How well do first-principles methods describe SnO (Cmc21)?

Volume: calculated: PBE+D3(BJ) 17.51 Å³/atom; vdW-DF 21.12 Å³/atom; LDA 16.86 Å³/atom; PET-OMat-S+D3(BJ) (machine-learned potential) 17.18 Å³/atom; rVV10 18.77 Å³/atom; rev-vdW-DF2 17.97 Å³/atom | measured: 19.88 Å³/atom (diffraction)